r2SCAN+rVV10 predicts that the (110) surface of HgCdS2 in I-42d has a surface energy of 0.46 J/m². r2SCAN+rVV10 gives Ta2BS in P63/mmc a density of 12.07 g/cm³, an energy above competing phases of 14 meV/atom, a cohesive energy of 7.48 eV/atom and a states at Fermi level of 0.28 per eV per atom. r2SCAN+rVV10 gives the hafnium niobium oxide Hf₃NbO in No. 221 a net moment of 0.00 μB per atom. DFT-r2SCAN gives the (100) facet of PtAsS in No. 198 a surface energy of 0.36 J/m². DFT-r2SCAN predicts that the (11-21) facet of scandium iron germanide ScFeGe in No. 189 has an adsorption energy of H by r2SCAN of -1.119 eV. r2SCAN+rVV10 gives BaIrGa₃ intermetallic in No. 74 a density of 8.16 g/cm³, an energy above competing phases of 8 meV/atom, a cohesive energy of 4.37 eV/atom and a states at Fermi level of 0.26 per eV per atom. DFT-r2SCAN gives a neutral Zr vacancy in ZrPtZn5 in P4/mmm (Zr-rich) a defect formation energy of 2.79 eV. r2SCAN, initial state alone gives silver metagermanate in No. 19 (element: Ag) a mean initial-state estimate of the Ag 3d5/2 binding energy of 365.95 eV and a range of the initial-state estimates of Ag 3d5/2 over the sites of 0.13 eV. DFT-r2SCAN gives the (111) facet of Mn₂FeGeN in No. 123 (remark: perhaps lowered by a distortion) a surface energy of 1.26 J/m². DFT-r2SCAN gives a neutral In vacancy in Ca2InN in Cmcm a change of the net moment by a vacancy of 0.00 μB. DFT-r2SCAN gives the (120) facet of yttrium mercury cadmium oxide YHg₈Cd₇O₁₆ in No. 12 a surface energy of 0.45 J/m². r2SCAN+U+rVV10 predicts that the (100) facet of magnesium manganese oxide Mg₆MnO₈ in No. 225 has a surface energy of 1.32 J/m². DFT-r2SCAN predicts that the (011) surface of MnRuAs2 in Pmn21 (remark: on the first side of (011), next to Mn) has an energy of H2O's fragments side by side in r2SCAN of -0.05 eV. rev-vdW-DF2 gives the neodymium rhodium bromide NdRhBr in No. 166 (remark: 4f moments left out) a net moment of 0.00 μB per atom. r2SCAN+rVV10 gives Bi24RhSb7Se48 in Cm a volume of 29.1 Å³ per atom. DFT-r2SCAN predicts that Pd4Sn in Cmmm has an energy of formation of -0.28 eV per atom. DFT-HSE06 gives the barium yttrium copper sulfide BaYCuS₃ in No. 63 a calculated least direct gap of 2.37 eV. r2SCAN+rVV10 gives LiScSeS in P3m1 a calculated band gap of 1.98 eV. DFT-r2SCAN gives Li3Ir2Al4 in P-3m1 a shear modulus of 57 GPa and a Young's modulus of 145 GPa. DFT-r2SCAN predicts that the (110) facet of barium hafnium titanium oxide Ba₈HfTi₇O₂₄ in No. 107 has a surface energy of 1.36 J/m². r2SCAN+rVV10 predicts that the (12-32) facet of gadolinium yttrium oxide Gd₃YO₆ in No. 148 has a surface energy of 1.52 J/m². DFT-r2SCAN gives MoGeSi in No. 107 a density of 7.67 g/cm³, an energy above competing phases of 58 meV/atom, a cohesive energy of 4.98 eV/atom and a states at Fermi level of 0.07 per eV per atom. DFT-r2SCAN predicts that the lanthanum zinc antimonide La₂ZnSb₄ in No. 115 has a net moment of 0.00 μB per atom. r2SCAN+U gives pyrochlore Lu₂V₂O₇ in No. 227 a density of 7.71 g/cm³. In the lab, GeTe (Fm-3m) shows a volume of 27.16 Å³/atom (diffraction). r2SCAN+rVV10 predicts that alpha-GeTe in R3m has a volume of 27.2 Å³ per atom. r2SCAN, quasi-harmonic to first order gives La₃Ni₂B₂N₃ in No. 139 a mean linear thermal expansion at 300 K by r2SCAN of 10.0 10⁻⁶/K, a mean linear thermal expansion from 300 to 1000 K by r2SCAN of 11.1 10⁻⁶/K, a mean Grüneisen parameter at 300 K by r2SCAN of 1.81 and a thermal pressure coefficient at 300 K by r2SCAN of 4.43 MPa/K. rev-vdW-DF2 gives the tantalum niobium selenide TaNbSe in No. 129 an energy of formation of -0.53 eV per atom. DFT-r2SCAN gives niobium monophosphide in No. 225 an energy of formation of -0.71 eV per atom. DFT-r2SCAN predicts that PaGeAs in No. 139 has a calculated band gap of 0.00 eV. r2SCANh predicts that the yttrium manganese tungsten oxide YMnW₂O₈ in No. 13 has a net moment of 0.33 μB per atom. r2SCAN+D4 predicts that ScTe₂S in No. 63 has a volume of 25.4 Å³ per atom. the study of doping limits (r2SCAN+rVV10, against HSE06's band edges) predicts that Zn2SnSiP4 in I-4 has a n-type doping limit below the conduction-band bottom of 0.36 eV and a p-type doping limit above the valence-band top of 0.05 eV.